Calculated properties

BiGd17O27 (P3) / r2SCAN meta-GGA (remark: the magnetic order is undecided) / maximum magnetic moment on an individual atom 6.86 μB / μ_0M_s 0.12 T / lowest energy among non-FM spin configurations, referenced to FM -5 meV per magnetic atom
Ca2Ti5O9 (P-1) / r2SCAN+U / maximum magnetic moment on an individual atom 1.08 μB / μ_0M_s 0.00 T / lowest energy among non-FM spin configurations, referenced to FM -122 meV per magnetic atom
Fe2CoGe (F-43m) / r2SCAN meta-GGA / maximum magnetic moment on an individual atom 2.84 μB / μ_0M_s 1.49 T / magnitude of the spin polarization at the Fermi level 40 % / lowest energy among non-FM spin configurations, referenced to FM 100 meV per magnetic atom [observed: saturation moment per atom = 1.35 μB (polycrystal, 5 K, SQUID magnetometry at 5 T)]
ZnIr2Mg2 (Immm) / r2SCAN meta-GGA (remark: the magnetic order is undecided) / maximum magnetic moment on an individual atom 0.24 μB / μ_0M_s 0.00 T / magnitude of the spin polarization at the Fermi level 0.00 % / lowest energy among non-FM spin configurations, referenced to FM -3 meV per magnetic atom
Sn7TiPaCr8As7O48 (P1) / r2SCAN+U (remark: the magnetic order is undecided) / maximum magnetic moment on an individual atom 2.43 μB / μ_0M_s 0.00 T / lowest energy among non-FM spin configurations, referenced to FM -1 meV per magnetic atom
CrZnP2S6 (P21) / r2SCAN+rVV10 / maximum magnetic moment on an individual atom 3.37 μB / μ_0M_s 0.00 T / lowest energy among non-FM spin configurations, referenced to FM -4.8 meV per magnetic atom
VFePt2 (P4/mmm) / r2SCAN meta-GGA / maximum magnetic moment on an individual atom 3.27 μB / μ_0M_s 0.00 T / magnitude of the spin polarization at the Fermi level 0.00 % / lowest energy among non-FM spin configurations, referenced to FM -21 meV per magnetic atom
GaCo7Zr4 (R-3m) / r2SCAN meta-GGA (remark: the magnetic order is undecided) / maximum magnetic moment on an individual atom 1.53 μB / μ_0M_s 0.00 T / magnitude of the spin polarization at the Fermi level 0.00 % / lowest energy among non-FM spin configurations, referenced to FM -2 meV per magnetic atom
Y2MnIrO6 (P21/c) / HSE06 hybrid DFT / maximum magnetic moment on an individual atom 3.28 μB / μ_0M_s 0.00 T / lowest energy among non-FM spin configurations, referenced to FM -4 meV per magnetic atom
Ga7Co8Ge5 (P1) / r2SCAN meta-GGA (remark: the magnetic order is undecided) / maximum magnetic moment on an individual atom 0.30 μB / μ_0M_s 0.04 T / magnitude of the spin polarization at the Fermi level 34 % / lowest energy among non-FM spin configurations, referenced to FM 1 meV per magnetic atom
Ir18TaTi17 (P4/mmm) / r2SCAN meta-GGA (remark: the magnetic order is undecided) / maximum magnetic moment on an individual atom 0.17 μB / μ_0M_s 0.00 T / magnitude of the spin polarization at the Fermi level 0.00 % / lowest energy among non-FM spin configurations, referenced to FM -1 meV per magnetic atom
Al3La2SrO9 (P-3m1) / r2SCAN meta-GGA (remark: the magnetic order is undecided) / maximum magnetic moment on an individual atom 0.12 μB / μ_0M_s 0.07 T / magnitude of the spin polarization at the Fermi level 62 % / lowest energy among non-FM spin configurations, referenced to FM 1 meV per magnetic atom
Al2Co4KAs2 (P4/mmm) / r2SCAN meta-GGA / maximum magnetic moment on an individual atom 0.88 μB / μ_0M_s 0.00 T / magnitude of the spin polarization at the Fermi level 0.00 % / lowest energy among non-FM spin configurations, referenced to FM -18 meV per magnetic atom
TaZnCu15Y7O32 (P1) / r2SCAN+U (remark: the magnetic order is undecided) / maximum magnetic moment on an individual atom 0.64 μB / μ_0M_s 0.02 T / lowest energy among non-FM spin configurations, referenced to FM -1 meV per magnetic atom
CoFeP (Pnma) / r2SCAN meta-GGA / maximum magnetic moment on an individual atom 2.15 μB / μ_0M_s 0.78 T / magnitude of the spin polarization at the Fermi level 42 % / lowest energy among non-FM spin configurations, referenced to FM 33 meV per magnetic atom
Co4Cu3CaO12 (Im-3) / r2SCAN meta-GGA (remark: the magnetic order is undecided) / maximum magnetic moment on an individual atom 0.16 μB / μ_0M_s 0.07 T / magnitude of the spin polarization at the Fermi level 97 %
ordered CoSn1.75Ge0.25 (Amm2) / r2SCAN meta-GGA / maximum magnetic moment on an individual atom 0.57 μB / μ_0M_s 0.00 T / magnitude of the spin polarization at the Fermi level 0.00 % / lowest energy among non-FM spin configurations, referenced to FM -17 meV per magnetic atom
AlCo4Mn2Sb (I41/amd) / r2SCAN meta-GGA / maximum magnetic moment on an individual atom 3.24 μB / μ_0M_s 1.19 T / magnitude of the spin polarization at the Fermi level 75 % / lowest energy among non-FM spin configurations, referenced to FM 140 meV per magnetic atom
NiBiNaTeO6 (P21) / r2SCANh / maximum magnetic moment on an individual atom 1.70 μB / μ_0M_s 0.00 T / lowest energy among non-FM spin configurations, referenced to FM -6 meV per magnetic atom
Mn8Sb16O33 (P1) / r2SCAN+U / maximum magnetic moment on an individual atom 4.19 μB / μ_0M_s 0.00 T / lowest energy among non-FM spin configurations, referenced to FM -23 meV per magnetic atom
Co3TeO6 (R3) / r2SCAN+U+rVV10 (remark: the magnetic order is undecided) / maximum magnetic moment on an individual atom 2.59 μB / μ_0M_s 0.00 T / lowest energy among non-FM spin configurations, referenced to FM -11.5 meV per magnetic atom [observed: ordered moment = 2.87 μB (for Co, 1.5 K, neutron powder diffraction)]
Mo20FeSi42 (Immm) / r2SCAN meta-GGA / maximum magnetic moment on an individual atom 1.93 μB / μ_0M_s 0.00 T / magnitude of the spin polarization at the Fermi level 0.00 % / lowest energy among non-FM spin configurations, referenced to FM -13 meV per magnetic atom
L21 TiMn2Si / r2SCAN meta-GGA / maximum magnetic moment on an individual atom 1.33 μB / μ_0M_s 0.49 T / magnitude of the spin polarization at the Fermi level 100 %
MnReB4 (Pmma) / r2SCAN meta-GGA / maximum magnetic moment on an individual atom 1.04 μB / μ_0M_s 0.00 T / magnitude of the spin polarization at the Fermi level 0.00 % / lowest energy among non-FM spin configurations, referenced to FM -32 meV per magnetic atom
GaFe2Te (P-62m) / r2SCAN meta-GGA / maximum magnetic moment on an individual atom 2.80 μB / μ_0M_s 0.00 T / magnitude of the spin polarization at the Fermi level 0.00 % / lowest energy among non-FM spin configurations, referenced to FM -29 meV per magnetic atom
RuRe3Ti5 (P3m1) / r2SCAN meta-GGA (remark: the magnetic order is undecided) / maximum magnetic moment on an individual atom 0.39 μB / μ_0M_s 0.00 T / magnitude of the spin polarization at the Fermi level 0.00 % / lowest energy among non-FM spin configurations, referenced to FM -3 meV per magnetic atom
TcHg7Mg8Se8S8 (R3m) / r2SCAN+rVV10 / maximum magnetic moment on an individual atom 3.12 μB / μ_0M_s 0.00 T / lowest energy among non-FM spin configurations, referenced to FM -41 meV per magnetic atom
NbHfTe4 (P2/m) / r2SCAN meta-GGA (remark: the magnetic order is undecided) / maximum magnetic moment on an individual atom 0.74 μB / μ_0M_s 0.06 T / magnitude of the spin polarization at the Fermi level 44 % / lowest energy among non-FM spin configurations, referenced to FM 2 meV per magnetic atom
Ni11La19O40 (P1) / r2SCAN+U (remark: the magnetic order is undecided) / maximum magnetic moment on an individual atom 1.63 μB / μ_0M_s 0.06 T / lowest energy among non-FM spin configurations, referenced to FM -36 meV per magnetic atom
PtNi (Pmma) / r2SCAN meta-GGA / maximum magnetic moment on an individual atom 1.02 μB / μ_0M_s 0.60 T / magnitude of the spin polarization at the Fermi level 65 % / lowest energy among non-FM spin configurations, referenced to FM 42 meV per magnetic atom [observed: Ni0.5Pt0.5 (alloy, Fm-3m): ordered moment = 0.28 μB (for Ni, magnetic diffuse neutron scattering); PtNi (disordered, Fm-3m): saturation moment per atom = 0.25 μB (disordered, vibrating sample magnetometer)]
MoCu16Y7O32 (C2) / r2SCAN+U (remark: the magnetic order is undecided) / maximum magnetic moment on an individual atom 0.64 μB / μ_0M_s 0.02 T / lowest energy among non-FM spin configurations, referenced to FM -6 meV per magnetic atom
Zr2CoGeTe2 (P-4m2) / r2SCAN meta-GGA / maximum magnetic moment on an individual atom 1.55 μB / μ_0M_s 0.00 T / magnitude of the spin polarization at the Fermi level 0.00 % / lowest energy among non-FM spin configurations, referenced to FM -41 meV per magnetic atom